Simulation summary

At the PBEsol level, WMoIrCu in Pmm2 (remark: without LO-TO splitting) shows a top zone-centre optical mode of 244 1/cm.

At the r2SCAN level, rhombohedral GaBAs₂ in #160 shows a unit-cell parameter a of 3.696 Å, a cell length c of 18.40 Å, a theoretical density of 5.271 g cm⁻³, a mean nearest-neighbour distance of 2.179 Å, a minimum first-shell distance around As of 2.069 Å and a maximum distance from As to its first-shell neighbors of 2.436 Å.

At the PBEsol level, tetragonal ZnCdSe₂ in #115 shows an effective mass of electrons of 0.07 m0.

At the r2SCAN level, trigonal TiHf₂C₃ in #164 shows a formation enthalpy of -1.07 eV atom⁻¹.

Experimentally, unstrained BP (F-43m) has an electronic permittivity of 7.8 (300 K). Experimentally, unstrained BP (zincblende, F-43m) has a refractive index of 3.1 (300 K). According to PBE, zinc-blende BP in F-43m (+3% biaxial strain in the (001) plane) has an ε_∞ (isotropic average) of 9.253, an isotropically averaged refractive index n(λ → ∞) of 3.042 and a linear birefringence (e-ray index minus o-ray index) of -0.112.

At the PW91 level, AlP2 in P6/mmm shows an average DOS within approximately ±0.2 eV of the Fermi level of 0.392 states/eV per atom and a ⟨v_F⟩ of 11.73 10⁵ m/s.

According to LDA (VWN), fluorite CaF₂ has an effective mass of electrons of 0.54 m0.

At the HSE06@PBE level, tetragonal CaC₂ shows a calculated direct band gap of 3.766 eV.

According to PBEsol, Zn3CdSe4 in Cm has a G_VRH of 23.22 GPa, a Young's modulus (Voigt–Reuss–Hill average) of 61.81 GPa, a highest zone-center phonon frequency of the computed cell of 216.5 1/cm, a formation energy referenced to the P63mc phases of CdSe and ZnSe of 15.72 meV/atom, an isotropic Poisson ratio (VRH) of 0.331 and a polycrystalline longitudinal sound velocity of 4.107 km/s.

According to GFN1-xTB (tight binding), CuAu-ordered Ga₂PAs has a volume per atom of 23.2 Å³/atom.

According to rSCAN, cubic NiTiGe in #216 (cell parameters taken from TiPtGe) has a magnetization M of 0.00 μB per atom.

According to PBE, hexagonal ZrMoTiC in #186 has an average DOS within approximately ±0.2 eV of the Fermi level of 1.150 states/eV per atom.

According to PBE, hexagonal close-packed Mg (+0.5% biaxial strain parallel to (0001)) has an average DOS within approximately ±0.2 eV of the Fermi level of 0.426 states/eV per atom, an unscreened plasma energy averaged over polarisation directions of 7.860 eV, an ω_p (basal plane) of 7.652 eV, a Drude plasma frequency for light polarized along c of 8.260 eV, a (ρλ)_avg over directions of 9.437 10⁻¹⁶ Ω m² and a product of resistivity and electron mean free path in the ab plane of 9.780 10⁻¹⁶ Ω m².

When unstrained Ag (Fm-3m) is measured, the volume is 16.87 Å³/atom (diffraction). According to r2SCAN, Ag in Fm-3m (+1.5% biaxial strain in the (001) plane) has a volume per atom of 17.4 Å³/atom.

At the PBEsol level, B2 VRu in Pm-3m (+1.8% shear strain between [001] and [110]) shows an average DOS within approximately ±0.2 eV of the Fermi level of 1.533 states/eV per atom, a ⟨v_F⟩ of 3.127 10⁵ m/s, an unscreened plasma energy averaged over polarisation directions of 5.954 eV, a (ρλ)_avg over directions of 5.103 10⁻¹⁶ Ω m², a strain-induced change in total energy of 1.494 meV/atom and a shearing stress (τ) of 2.060 GPa.

Measurements on BiLi (P4/mmm) find a Debye temperature of 133 K (calorimetric, T^3 term of low-temperature heat capacity in 1 kOe). According to r2SCAN, alpha-BiLi has a Θ_D (elastic) of 158.6 K.

According to PBEsol, rhombohedral ZrHfC in #160 has an intrinsic resistivity at 300 K of 22.2 μΩ-cm.

At the PBEsol level, D022 Al₃Ti (+1.6% [001] uniaxial strain, lateral dimensions fixed) (remark: without LO-TO splitting) shows a top zone-centre optical mode of 349 1/cm.

Experimentally, In0.5Ga0.5N (alloy, wurtzite, P63mc) has a band gap of 1.75 eV (film, 295 K, optical absorption). At the PBEsol level, trigonal GaInN₂ in #156 (+1.2% biaxial strain parallel to (0001)) shows a calculated energy band gap of 0.31 eV.

When PbFCl (P4/nmm) is measured, the volume is 20.31 Å³/atom (diffraction). At the PET-OMAD-S (machine-learned potential) level, matlockite (PbFCl) shows a volume per atom of 19.9 Å³/atom.

At the PBEsol level, Sc2AlC2 in I4/mmm shows a volume per atom of 13.4 Å³/atom.

Experimentally, GaSb (F-43m) has a density of 5.61 g/cm³ (300 K) and a = 6.1 Å (zincblende, 298 K). According to PBEsol, cubic GaSb has a theoretical density of 5.563 g cm⁻³, a mean nearest-neighbour distance of 2.648 Å, a unit-cell parameter a of 6.115 Å and an average nearest-neighbor distance at the 4-coordinate Sb site of 2.648 Å.

Experimentally, unstrained Li2Se (Fm-3m) has a volume of 18.05 Å³/atom (diffraction). According to PBE+D3(BJ), antifluorite Li₂Se (+1% biaxial strain parallel to (111)) has a volume per atom of 17.0 Å³/atom.

According to WC, rhombohedral Ca₂PBr in #166 has a calculated direct band gap of 1.713 eV.

According to SevenNet-l3i5 (machine-learned potential), rhombohedral TiWC in #160 has a lowest zone-centre optic mode frequency (negative when imaginary) of 183.1 1/cm.

According to LDA, orthorhombic PtMo in #51 has a volume per atom of 14.7 Å³/atom.

According to LDA, trigonal Bi₂Mg₂Ba in #164 has an elastic stiffness constant C33 of 65.24 GPa, an elastic stiffness constant C44 of 27.46 GPa, an isotropic Poisson ratio (VRH) of 0.240, a polycrystalline longitudinal sound velocity of 3.375 km/s, a S-wave velocity of the polycrystalline material of 1.973 km/s and a Θ_D (elastic) of 204.5 K.

According to r2SCAN, infinite-layer CuCaO₂ (at 10 gigapascals) has a volume per atom of 10.9 Å³/atom.

At the HSE06 level, hexagonal NiTe in #194 (cell parameters taken from PdTe) shows a magnetization M of 0.88 μB per atom.

At the PBEsol level, cubic Mo₂NbZr in #225 (remark: doubtful) shows a λ of 0.654.

According to GFN1-xTB (tight binding), wurtzite GaN in P63mc (-1% biaxial strain in the (0001) plane) has a strain-induced change in total energy of 1.767 meV/atom and a half-trace of the in-plane stress tensor (compression negative) of -2.219 GPa.

At the PBEsol level, Hf2MoNbN4 in I-4m2 shows a formation enthalpy of -1.30 eV atom⁻¹.